| Compound | Symmetry | Case | Theory | Remark | Result | expt. |
|---|---|---|---|---|---|---|
| Ti₃ScN | #221 | pressure: 1.5 GPa | SevenNet-0 (machine-learned potential) | - | cell volume per atom 15.9 Å³/atom | - |
| GeSi₁₁ | #115 | ε_biax = +3.6% in the (001) plane, all other strains zero | GFN1-xTB (tight binding) | - | hole effective mass (harmonic mean over directions) 0.295 m_0; strain energy 28.75 meV atom⁻¹; mean in-plane normal stress in the tension-positive convention 5.061 GPa | - |
| 9R Li | - | uniaxial strain ∥ [0001]: +1% | AM05 | - | density of states within about 0.2 eV of the Fermi energy 0.494 states/eV per atom; average v_F 7.724 10⁵ m/s | - |
| RbCuAlN2 | P-4m2 | +1% biaxial strain in the (001) plane | PBEsol | - | strain perpendicular to the (001) plane -0.568 % | - |
| WZr₂SnS₈ | #12 | - | PET-OMAD-S (machine-learned potential) | - | cell volume per atom 22.1 Å³/atom | - |
| Ru | - | ε_biax = +2.25% in the (0001) plane, all other strains zero | rev-vdW-DF2 | - | density of states within about 0.2 eV of the Fermi energy 0.844 states/eV per atom; average v_F 6.473 10⁵ m/s; strain energy 30.83 meV atom⁻¹; mean in-plane normal stress in the tension-positive convention 15.00 GPa | - |
| Sr2SnTiO6 | I4/m | - | PBEsol | - | formation enthalpy -2.78 eV atom⁻¹ | - |
| hexagonal diamond Si | #194 | - | GW (G0W0 from LDA) | - | calculated energy gap 1.01 eV | optical gap = 1.2 eV (4H, single crystal) |
| alpha-cristobalite SiO2 | P41212 | - | HSE06@PBE | - | calculated energy gap 7.26 eV | SiO2 (hexagonal, P3121): band gap = 8.9 eV (direct) |
| BaAl₂ZrO₆ | #123 | - | LDA | doubtful: it includes the strain energy of another functional's geometry | formation enthalpy -3.31 eV atom⁻¹ | - |
| WSeTe | #187 | - | GLLB-SC | - | hole effective mass (harmonic mean over directions) 0.581 m_0 | - |
| Ge₃Bi₂Te₆ | #160 | ε_biax = +1% in the (0001) plane, all other strains zero | r2SCAN+rVV10 | - | ⟨d_NN⟩ 2.950 Å; minimum distance from Te to its nearest neighbors 2.828 Å; largest Te–ligand distance in the first coordination shell 3.306 Å | - |
| MnS₂ | #62 | - | PBEsol | - | formation enthalpy -0.58 eV atom⁻¹ | MnS2 (Pa-3): formation enthalpy = -225.71 kJ/mol (298 K) |
| CuTe₂Cl | - | free-standing 2D crystal | r2SCAN | - | valence band maximum below the vacuum level 5.17 eV | - |
| tetragonal BaTiO₃ | - | - | GW (G0W0 from PBE) | - | calculated minimum vertical band gap 3.902 eV | smallest direct gap = 3.13 eV (tetragonal, single crystal, 298 K, from k^2 extrapolation, optical absorption edge) |
| BaFe₂S₄ | #87 | uniaxial strain ∥ [001]: -1% | AM05 | doubtful: the average over energy may be far from the value at the Fermi level itself, and can even change the other way | density of states within about 0.2 eV of the Fermi energy 0.677 states/eV per atom | - |
| PtNi₃GeSi₃ | #6 | (010) in-plane biaxial strain of -1.2% | PET-OMat-S (machine-learned potential) | - | strain energy 1.454 meV atom⁻¹; mean in-plane normal stress in the tension-positive convention -1.416 GPa | - |
| ilmenite NaNbO₃ | - | - | PBEsol | - | ΔE (vs. Cmcm phase) -6.74 meV atom⁻¹ | - |
| MoW₃Te₈ | #44 | uniaxial strain ∥ [001]: -0.75% | r2SCAN | doubtful: the k-points may have missed a band edge, or a crossing of bands | CBM effective mass 0.44 m_0 | - |
| TaVN₂ | #25 | uniaxial strain ∥ [100]: -1% | PET-OMAD-S (machine-learned potential) | without LO-TO splitting | ω_max(Γ) 640 cm⁻¹ | - |
| InGaS₂ | #160 | in the unit cell of InGaSe₂ | HSE06@PBE | - | calculated energy gap 1.08 eV | - |
| BaSrTi₂O₆ | #160 | (0001) in-plane biaxial strain of +2% | PET-OMAD-S (machine-learned potential) | - | strain energy 9.426 meV atom⁻¹; mean in-plane normal stress in the tension-positive convention 5.935 GPa | - |
| Ti2ScAlO6 | P4/mmm | - | PBEsol | - | density of states within about 0.2 eV of the Fermi energy 0.701 states/eV per atom; spin polarisation near the Fermi level 99.99 %; largest atomic spin magnetic moment 0.962 μB | - |
| TaOTe | #31 | pressure: 7.5 GPa | WC | - | density of states within about 0.2 eV of the Fermi energy 0.569 states/eV per atom | - |
| PbCaTi2O6 | I-42m | - | LDA | without LO-TO splitting | ω_max(Γ) 817 cm⁻¹ | - |
| CaPd₅ | #191 | +2.25% shear, axes [11-20] and [0001] | PBEsol | - | ⟨d_NN⟩ 2.700 Å; minimum distance from Pd to its nearest neighbors 2.628 Å; largest Pd–ligand distance in the first coordination shell 2.690 Å | - |
| Ge₇Si₉ | #6 | (010) in-plane biaxial strain of -1.2% | PBEsol | doubtful: the gap is so narrow that the bands may be inverted | CBM effective mass 0.25 m_0 | - |
| NbMoN₂ | #25 | (001) in-plane biaxial strain of -2.4% | PBE | - | cell volume per atom 10.2 Å³/atom | - |
| Sc3InN4 | P4/mmm | -1% uniaxial strain along [100] | PBEsol | - | frequency of the lowest Γ-point optical mode (negative values denote imaginary frequencies) 120.7 cm⁻¹ | - |
| Cr₃Mn₃Pt₂ | #187 | - | PBEsol | - | cell volume per atom 11.9 Å³/atom | - |
| InGaNAs | #156 | (11-20) in-plane biaxial strain of +1% | rSCAN | - | calculated energy gap 0.00 eV | - |
| alpha-GeTe | - | ε_biax = +1.6% in the (0001) plane, all other strains zero | PET-MAD-S 1.6 (machine-learned potential) | without LO-TO splitting | ω_max(Γ) 144 cm⁻¹ | unstrained GeTe (rhombohedral ferroelectric, R3m): highest zone-centre phonon = 127 cm⁻¹ (Raman scattering) |